formula  space group  system  theory  result  experimental value
Ti3Rh  Pm-3n  -  r2SCAN  ρ 6.542 g cm⁻³; mean nearest-neighbour distance 2.575 Å; a-axis lattice constant 5.002 Å; Rh-site bond length averaged over the 12 nearest neighbours 2.796 Å  -
Nb2Co  I4/mcm, No. 140  -  LDA (VWN)  density of electronic states g(E) within roughly 0.2 eV on either side of the Fermi level 0.920 states/eV per atom  -
Zn2CdHgS3Se  Amm2, No. 38  -  PBEsol  volume 22.7 A^3/atom  -
Nb2Ti2CN2  Imm2, No. 44  -  PBEsol  intrinsic resistivity at 300 K 39.0 μΩ-cm  -
AuGaS2  R-3m, No. 166  -  PET-OMAD-S (machine-learned potential)  elastic stiffness c44 6.40 GPa; νH 0.385  -
CrGeS2  R-3m, No. 166  at the lattice parameters of CrSnS2  PBEsol  mean nearest-neighbour distance 2.451 Å; Ge-site bond length averaged over the 2 nearest neighbours 2.713 Å  -
Sr4Bi2O  I4mm  -  mBEEF  volume 32.3 A^3/atom  -
MgGeAs2O8  C2/m, No. 12  -  MACE-MPA-0+D3(BJ) (machine-learned potential)  G_VRH 55.92 GPa; VRH Young's modulus 136.2 GPa; νH 0.217; longitudinal wave speed cL in a polycrystal 5.869 km s⁻¹; transverse sound velocity vt of the polycrystalline aggregate 3.526 km s⁻¹; θD^el 514.0 K  -
Al5PBi2Sb2  Imm2, No. 44  -  r2SCAN  volume 28.4 A^3/atom  -
Ag2CO3  P21/m  -  r2SCAN  a-axis lattice constant 3.180 Å; cell length b 9.644 Å; length of lattice vector c 4.904 Å; ρ 6.101 g cm⁻³; mean nearest-neighbour distance 1.597 Å; angle between the a and c axes of the conventional cell 93.63 degrees  a = 4.852, b = 9.553, c = 3.255 Å (diffraction structure refinement, on the paper's own axes), density = 6.077 g/cm³ (monoclinic, 293 K)
Hf3Ti3MoW2Cu3  Imm2, No. 44  -  r2SCAN  formation energy -0.01 eV per atom  -
Mg2Hg2ZnTe5  R3m, No. 160  -  PET-OMat-S (machine-learned potential)  bulk modulus 35 GPa  -
Ti2Ru  P-3m1, No. 164  -  PBEsol  net magnetization 0.25 μB per atom  -
Ca3W2O9  R-3m, No. 166  -  PBEsol  lowest Γ-point phonon frequency excluding acoustic modes (imaginary reported as negative) -155.3 cm-1; one-third of the trace of the high-frequency dielectric tensor 5.197; n_avg (long-wavelength limit, mean over directions) 2.280; Δn (ne − no) -0.117  -
Ta  Im-3m  -1.5% biaxial strain in the (111) plane  PBEsol  volume 17.4 A^3/atom  unstrained Ta (Im-3m): volume = 18.01 Å³/atom (diffraction)
V2ZnN  P6_3/mmc, No. 194  -  PBEsol  formation energy -0.78 eV per atom  -